Crystal, Symmetry, System, Functional, Mean atomic volume [Å3/atom], measured
cubic UPdCu₄, #216, -, r²SCAN0, 13.9, -
Mg4Ta2Ni3Pd3, P4/mmm, -, PBEsol, 14.7, -
orthorhombic MgB₄, #62, "biaxial ε_∥ = +1.2%, (100) plane", HSE06, 9.0, unstrained MgB4 (Pnma): volume 9.04 Å³/atom (diffraction)
tetragonal Rb₃RhO₄, #139, -2% axial strain in the [100] direction, PBEsol, 19.1, -